Calculated properties

We ran PBEsol+DMFT on CaTiZnGa [F-43m] (on the lattice of CaScZnGa) and found that its largest screened d-shell local moment in the paramagnetic phase is 1.212 Bohr magnetons, its largest instantaneous d-shell magnetic moment is 2.014 Bohr magnetons and its quasiparticle mass enhancement factor m*/m$_{b}$ is 2.114. We ran r2SCAN+D3(BJ)-ATM on NaCuSe [Cmcm] (at 2 GPa) and found that its static k value is 10. We ran r2SCAN+D4 on B1 ZnO (-1% uniaxial strain along [111]) (remark: without LO-TO splitting) and found that its maximum zone-center phonon frequency (no LO-TO splitting) is 252 cm-1. Measurements on ZnO (P63mc) find a highest zone-centre phonon of 552 cm⁻¹ (the silent B1 mode, at 10 K, by inelastic neutron scattering, on a single crystal). We ran WC on SrAgBi [P6$_{3}$mc] and found that its average volume per atom is 28 Å³ per atom. When SrAgBi (P63/mmc) is measured, the volume is 29.10 Å³/atom (diffraction). When cubic SrF$_{2}$ (+3% shear strain between [001] and [110]) is calculated with PBEsol, the E$_{strained}$ − E$_{unstrained}$ is 1.212 meV/atom and the shear stress component is 0.940 GPa. We ran HISS on Y6Mg2AlIn3 [I4mm] (on the lattice of Y6Zn2AlIn3) and found that its density of states within about 0.4 eV of the Fermi energy is 0.422 states/eV per atom. When B$_{2}$Al$_{3}$P$_{3}$Sb$_{2}$ [R3m] is calculated with PBEsol, the density of states within about 0.2 eV of the Fermi energy is 0.145 states/eV per atom. We ran HSE06 on KAg$_{2}$PO$_{4}$ [I-42m] and found that its theoretical band gap is 2.5 eV. We ran r²SCAN on Ba$_{2}$SrGa$_{2}$O$_{6}$ [C2/m] (remark: without LO-TO splitting) and found that its maximum zone-center phonon frequency (no LO-TO splitting) is 754 cm-1. We ran HSE06 on RbIBr2 [P63/mmc] and found that its elastic stiffness coefficient c$_{44}$ is 0.22 GPa. We ran Hartree-Fock on AuGaTe$_{2}$ [I-42d] and found that its average volume per atom is 33 Å³ per atom. We ran PBEsol on ZrNbIn [I4mm] and found that its density of states within about 0.2 eV of the Fermi energy is 1.212 states/eV per atom, its Fermi-surface average of v$_{F}$ is 2.397 10⁵ m/s, its Drude ħω_p (rms average over x, y and z) is 3.392 eV, its ω$_{p}$ (basal plane) is 3.114 eV, its bare c-axis plasma frequency ω$_{p}$,c is 3.890 eV and its direction-averaged ρλ is 11.76 10⁻¹⁶ Ω m².